DFT results

When LaNiO2 (space group P4/mmm) is calculated with MS2, the mean atomic volume is 13 Å^3/atom. When Pb3O4 (space group P42/mbc) is calculated with GGA-PBEsol, the mean atomic volume is 19 Å^3/atom. Experimentally, Pb3O4 (P42/mbc) has a volume of 18.20 Å³/atom (293 K, diffraction). When HoRh (space group Pm-3m) is calculated with SCAN, the mean atomic volume is 19 Å^3/atom. Experimentally, it has a volume of 19.26 Å³/atom (diffraction). When hexagonal Ti5Ge3 (space group P6_3/mcm) is calculated with RPBE, the mean atomic volume is 17 Å^3/atom. Measurements on Ti5Ge3 (P63/mcm) find a volume of 16.06 Å³/atom (diffraction). When L12 SnPd3 (space group Pm-3m) is calculated with LAK, the mean atomic volume is 17 Å^3/atom. When it is measured, the volume is 15.61 Å³/atom (diffraction). When Sc3CrO6 (space group R-3) is calculated with BEEF-vdW, the mean atomic volume is 12 Å^3/atom. When monoclinic Ba2B6O13H4 (space group P2_1) is calculated with r2SCAN+D3, the mean atomic volume is 10 Å^3/atom. As measured, Ba2B6O13H4 (P21) has a volume of 9.86 Å³/atom (296 K, diffraction). We ran BLYP on monoclinic KAsSe2 (space group Cc) and found that its mean atomic volume is 38 Å^3/atom. Experimentally, KAsSe2 (P1) has a volume of 30.79 Å³/atom (diffraction).